Task: estimate the r2SCAN+D3(BJ) result for Ag in Im-3m (+2.4% axial strain in the [001] direction).
Answer: V/N 16.9 Å^3/atom
In experiments on unstrained Ag (Fm-3m), the volume is 17.05 Å³/atom (293 K, diffraction).

Q: What does MACE-MPA-0 (machine-learned potential) give for La4Ir3Ge in Pmm2?
A: The bulk modulus K is 76 GPa.

Q: What does PET-MAD-S 1.6 (machine-learned potential) give for ordered Ir2Te1.25S1.75 in P1 (+2.4% (001) biaxial strain)?
A: The strain energy per atom is 19.60 meV per atom and the direction-averaged in-plane stress σip (positive for tension) is 6.544 GPa.

Q: What does PET-OMat-S (machine-learned potential) give for TaPt2Al3 in P4/mmm?
A: The bulk modulus K is 170 GPa.

Q: What does vdW-DF-cx give for CaY2TiP4 in P2/m?
A: The DOS near EF (about ±0.2 eV) is 0.190 states/eV per atom.

Task: estimate the DFT-HSE06 result for CoIn2 in Fddd (at 10 GPa).
Answer: V/N 16.5 Å^3/atom
In the lab, CoIn2 (Fddd) at ambient pressure shows a volume of 18.46 Å³/atom (diffraction).

Q: What does HISS give for SC16 GaAs (+2% axial strain in the [110] direction)?
A: The calculated band gap Eg is 0.25 eV.
In experiments on unstrained GaAs (F-43m), the band gap is 1.42 eV (300 K, bulk).

Task: estimate the PET-OMat-S (machine-learned potential) result for MoPt4Ni4 in I4/mmm.
Answer: V/N 13.6 Å^3/atom